Calculated properties

Task: estimate the r²SCAN result for SnAuPdZr (F-43m, cubic).
Answer: mean atomic volume 18.8 Å3/atom

Task: estimate the PET-MAD-S 1.6 (machine-learned potential) result for Pd7Hg (Fm-3m).
Answer: mean atomic volume 15.5 Å3/atom

Task: estimate the WC result for V4NbMo (F-43m, cubic).
Answer: mean atomic volume 14.3 Å3/atom

Task: estimate the r2SCAN+D3(BJ) result for KHS (P21/m).
Answer: mean atomic volume 22.4 Å3/atom

Q: What does PET-OMAD-S (machine-learned potential) give for InRh2Mg (Fm-3m, cubic)?
A: The mean atomic volume is 15.4 Å3/atom.

Task: estimate the BEEF-vdW result for AgNiC4N4 (Cmcm, orthorhombic) (remark: doubtful: it relaxed to a cell whose proportions differ from the given one's by over 8%).
Answer: mean atomic volume 18.6 Å3/atom

Q: What does PBEsol give for ordered CaCuSb0.5As0.5 (Imma, orthorhombic)?
A: The mean atomic volume is 20.6 Å3/atom.

Task: estimate the SG4 result for ordered Sr1.5Ca0.5SO (P4/mmm, tetragonal).
Answer: mean atomic volume 21.7 Å3/atom

Q: What does rVV10 give for rhombohedral Se (R-3) (at 2 GPa)?
A: The mean atomic volume is 25.3 Å3/atom.
In the lab, Se (R-3) at ambient pressure shows a volume of 27.51 Å³/atom (diffraction).

Q: What does r²SCAN give for ordered In0.25Al0.75Sb0.25As0.75 (P3m1, trigonal) (-3% biaxial strain in the (10-10) plane)?
A: The mean atomic volume is 24.8 Å3/atom.

Task: estimate the r²SCAN result for SnSc2Te (C2/m, monoclinic).
Answer: mean atomic volume 25.8 Å3/atom

Task: estimate the HSE06 result for CuIrZr4 (Cmmm, orthorhombic).
Answer: mean atomic volume 19.3 Å3/atom